compound	symmetry	case	method	remark	result	measured
triclinic C₈H₁₂Cl₄N₄O₂V₂	P-1	at 2 gigapascals	HSE06+D3	-	magnetic moment 0.06 μ_B/atom	-
Au2CuIn	Fm-3m	-	PET-OMAD-S (machine-learned potential)	-	ΔE_f -0.08 eV/atom	-
monoclinic Cu₂SO₃	P2₁/c	(010) biaxial strain, ε = +1.6%	DFT-r2SCAN	-	lowest photon energy hν with α ≥ 10 μm⁻¹ 2.673 eV; optical reflectivity at a wavelength of 589 nm 19.67 %; refractive index at 589 nm 2.593; k at 589 nm 0.051; refractive index at 193 nm 1.846; k at 193 nm 0.809	-
cubic Pd₃Cd	Pm-3m	-	DFT-PBEsol	-	density of states N(E) averaged over approximately E_F ± 0.2 eV 1.025 states/eV per atom; average band velocity magnitude at E_F 3.663 10⁵ m/s; VRH shear modulus G 43.35 GPa; polycrystalline Young's modulus (Hill) 119.8 GPa; stiffness matrix element C11 196.3 GPa; stiffness matrix element C12 154.7 GPa	-
monoclinic Sr₄GeSeCl₂	P2/m	-	PET-OMAD-S (machine-learned potential)	-	lowest zone-center optical phonon frequency (negative if imaginary) 50.28 1/cm	-
orthorhombic Cr₃C₂	Pnma	-	rev-vdW-DF2	-	density of states N(E) averaged over approximately E_F ± 0.4 eV 0.711 states/eV per atom	-
monoclinic ordered Sn₀.₇₅Ge₀.₂₅S	P2/c	in the Sn₃GeSe₄ lattice	DFT-HSE06	-	computed bandgap 0.39 eV	Sn0.75Ge0.25S (Pnma): band gap = 1.27 eV (nanostructure, diffuse reflectance)
Ni3AgIn4	Im-3m	-	r2SCAN+rVV10	-	density of states N(E) averaged over approximately E_F ± 0.2 eV 0.362 states/eV per atom	-
SnInScTe₄	-	2D sheet	TASK	doubtful	valence band maximum below the vacuum level 4.69 eV	-
HfCrAl6	P4/mmm	spins parallel	DFT-PBEsol	-	density of states N(E) averaged over approximately E_F ± 0.4 eV 0.434 states/eV per atom; spin polarization near E_F 6.60 %; maximum atom-resolved spin moment 1.842 Bohr magnetons	-
HfW2CrN2	P4mm	on the lattice of TiW2CrN2	PBEsol+DMFT	-	largest lasting magnetic moment of any d shell in the paramagnetic regime 0.000 Bohr magnetons; max. d-shell μ_inst 1.784 Bohr magnetons; mass enhancement m*/m 1.034	-
rhombohedral BaGa₂B₂S₇	R32	-	DFT-PBEsol	-	lowest zone-center optical phonon frequency (negative if imaginary) -151.0 1/cm	-
rhombohedral Ag₄Sn₃Se₈	R-3m	-2.4% biaxial (11-20) strain at constant perpendicular cell length	DFT-PBEsol	-	density of states N(E) averaged over approximately E_F ± 0.4 eV 0.292 states/eV per atom; E(ε) − E(0) 13.69 meV per atom; average of the two in-plane principal stresses (tension taken as positive) -3.930 GPa	-
monoclinic CuHgTlTe₃	Cm	-	DFT-PBEsol	-	VRH shear modulus G 15.74 GPa; polycrystalline Young's modulus (Hill) 42.21 GPa; isotropic Poisson ratio (VRH) 0.341; polycrystalline longitudinal sound velocity 2.969 km s⁻¹; polycrystalline transverse sound velocity 1.458 km s⁻¹; θ_D^el 153.8 K	-
monoclinic BeSnPSb	Cc	-	DFT-PBEsol	-	ΔE_f -0.08 eV/atom	-
MnAgCuAl	F-43m	-	vdW-DF-cx	doubtful: it includes the strain energy of another functional's geometry	ΔE_f 0.04 eV/atom	-